First-principles data

Compound  Space group  System  Theory  Remark  Result  observed
rhombohedral Mg$_{4}$OTe$_{3}$  R3m  -  hybrid DFT (HSE06)  -  calculated band gap E$_{g}$ 1.56 eV  -
orthorhombic Au$_{2}$InGaO$_{4}$  Pmma  -  PET-OMat-S (machine-learned potential)  without LO-TO splitting  highest-frequency Γ mode without LO–TO splitting 637 cm-1  -
rhombohedral Al$_{4}$P$_{3}$N  R3m  -  hybrid DFT (HSE06)  doubtful: it includes the strain energy of another functional's geometry  E$_{f}$ -0.66 eV/atom  -
trigonal TiSSe  P3m1  -  r2SCAN+D3(BJ)  -  electronic density of states near the Fermi level (within about 0.2 eV) 0.204 states/eV per atom  -
D022 NbNi$_{3}$  -  +1% uniaxial strain parallel to [001]  DFT (r2SCAN)  -  mean atomic volume 12.1 Å³/atom  unstrained NbNi3 (I4/mmm): volume 12.14 Å³/atom (diffraction)
Al7P6As  R3m  -  DFT (PBEsol)  without LO-TO splitting  highest-frequency Γ mode without LO–TO splitting 476 cm-1  -
Cr2MoVN4  P3m1  +0.8% biaxial strain in the (0001) plane  MACE-MPA-0 (machine-learned potential)  -  lowest optical-branch frequency at the BZ center (negative for an imaginary mode) 120.5 cm-1  -
CaMnF6  R-3  +1.5% biaxial strain in the (0001) plane  DFT (r2SCAN)  without LO-TO splitting  highest-frequency Γ mode without LO–TO splitting 633 cm-1  -
CdIn2TeSSe2  P1, #1  -  DFT (r2SCAN)  -  mean atomic volume 30.4 Å³/atom  -
cubic TiNbMoCu  F-43m  (001) in-plane biaxial strain of +1%, no out-of-plane cell relaxation  PET-MAD-S 1.6 (machine-learned potential)  -  elastic strain energy 3.472 meV/atom; mean biaxial stress (tension positive) 3.493 GPa  -
rhombohedral thallium arsenic selenide  R3m  -  hybrid DFT (HSE06)  -  calculated smallest valence-to-conduction band gap at the same k-point 0.837 eV  band gap 1.3 eV
hexagonal Hf$_{4}$ZnGaN$_{2}$  P-6m2  -  DFT (PBEsol)  -  mean atomic volume 15.2 Å³/atom  -